{"compound": "Bi12Hf9Te16", "space_group": "P-3", "method": "r2SCAN+rVV10", "rigidity modulus [GPa]": 10, "E [GPa]": 28}
{"compound": "Pd2PtAl6", "space_group": "P1, #1", "method": "r²SCAN", "rigidity modulus [GPa]": 54, "E [GPa]": 141}
{"compound": "Mg8Hg7RhSe8S8", "space_group": "R3m, #160", "method": "r2SCAN+rVV10", "rigidity modulus [GPa]": 16, "E [GPa]": 43}
{"compound": "gamma-magnesium orthogermanate", "method": "r²SCAN", "rigidity modulus [GPa]": 109, "E [GPa]": 271, "lab value": "shear modulus = 110 GPa (spinel, single crystal, 298 K)"}
{"compound": "TiPd3", "space_group": "I4/mmm, #139", "method": "r²SCAN", "rigidity modulus [GPa]": 73, "E [GPa]": 194}
{"compound": "Cs2S8O25", "space_group": "P-1, #2", "method": "r2SCAN+rVV10", "rigidity modulus [GPa]": 6, "E [GPa]": 15}
{"compound": "Hf5NbC5", "space_group": "C2/m, #12", "method": "r²SCAN", "rigidity modulus [GPa]": 161, "E [GPa]": 390}
{"compound": "In2SiB6O12", "space_group": "R-3, #148", "method": "r²SCAN", "rigidity modulus [GPa]": 29, "E [GPa]": 72}
{"compound": "Ca2MgPd13Si2", "space_group": "P4mm, #99", "method": "r²SCAN", "rigidity modulus [GPa]": 46, "E [GPa]": 124}
{"compound": "copper indium diselenide", "space_group": "P2/m, #10", "method": "r2SCAN+rVV10", "rigidity modulus [GPa]": 17, "E [GPa]": 45, "lab value": "CuInSe2 (I-42d): shear modulus = 21.81 GPa (polycrystal, 295 K, from pulse-echo speeds of sound); CuInSe2 (chalcopyrite, I-42d): Young's modulus = 68.8 GPa (ultrasound)"}
{"compound": "Zn2ZrON2", "space_group": "P6_3mc, #186", "method": "r²SCAN", "rigidity modulus [GPa]": 45, "E [GPa]": 123}
{"compound": "CsTi6O6N3", "space_group": "P-31m, #162", "method": "r²SCAN", "rigidity modulus [GPa]": 41, "E [GPa]": 107}
{"compound": "Tl2Sc6Sb3Te6", "space_group": "P-31m, #162", "method": "GGA-PBEsol", "rigidity modulus [GPa]": 21, "E [GPa]": 54}
{"compound": "Ti3Zn2O", "space_group": "P4_132, #213", "method": "r²SCAN", "rigidity modulus [GPa]": 101, "E [GPa]": 248}
{"compound": "Y3In2", "space_group": "P4/mbm", "method": "r²SCAN", "rigidity modulus [GPa]": 38, "E [GPa]": 95}
{"compound": "KSc4GeAs2Te2", "space_group": "R-3m", "method": "r²SCAN", "rigidity modulus [GPa]": 29, "E [GPa]": 75}